Computed values

At the AM05 level, CaO shows a calculated electronic band gap of 3.60 eV. Measurements on it find a band gap of 7.0 eV.

At the r2SCAN level, LiCo2Si [Fm-3m] shows a volume of 9.9 Å^3/atom.

At the PET-OMat-S (machine-learned potential) level, orthorhombic Ni2CuSn [Amm2, #38] shows a heat of formation of -0.12 eV/atom.

According to PBEsol, tetragonal Ba2Mg4Au2ZnCd [P4mm, #99] (1 + 1 superlattice) has a mean density of states in a window of roughly ±0.4 eV centred on EF of 0.635 states/eV per atom.

According to MACE-MPA-0 (machine-learned potential), monoclinic LaZrCo2SiGe [P2/c, #13] (2 + 2 superlattice) has a volume of 18.3 Å^3/atom.

According to mTASK, monoclinic CsRbC2N2 [Pm, #6] (1 + 1 superlattice) has a median of the energy distribution of optical transitions of 14.52 eV.

At the r2SCAN level, monoclinic Pb2Sn4S4TeSe [Cm, #8] (1 + 1 superlattice) shows a mean separation ⟨d⟩ between selenium and its 6 closest neighbors of 3.080 Å and a mean separation ⟨d⟩ between tellurium and its 6 closest neighbors of 3.143 Å.

According to r2SCAN, ZrScAl [P3m1] (4 + 4 superlattice) has a theoretical density of 4.313 g/cc, a mean NN distance of 2.882 Å, a length of lattice vector a of 4.890 Å, a lattice constant c of 12.13 Å, a mean separation ⟨d⟩ between scandium and its 11 closest neighbors of 3.133 Å and a mean separation ⟨d⟩ between zirconium and its 11 closest neighbors of 3.105 Å.

At the PBEsol level, rhombohedral Mg2CoCd3 [R-3m, #166] shows a volume of 18.8 Å^3/atom.

According to PET-MAD-S 1.6 (machine-learned potential), rhombohedral Cd3MgSe2S2 [R3m, #160] (2 + 2 superlattice) has a K0 of 54 GPa.

According to LAK, B2 MgY [Pm-3m, #221] has a mean density of states in a window of roughly ±0.4 eV centred on EF of 0.910 states/eV per atom.

At the LDA level, cubic Hf4C [Pm-3m, #221] shows a volume of 17.9 Å^3/atom.

According to r²SCAN+SOC, tetragonal Ta2Si [I4/mcm, #140] has a volume of 16.0 Å^3/atom.

According to rVV10, monoclinic HfTaS2Se2 [Cm, #8] has a heat of formation of -1.18 eV/atom.

According to HSE06, orthorhombic TlKS [Pnma, #62] has a calculated electronic band gap of 1.96 eV.

At the r2SCAN level, orthorhombic Sr4CdInSi2 [Pmm2, #25] (2 + 2 superlattice) shows a volume of 32.0 Å^3/atom.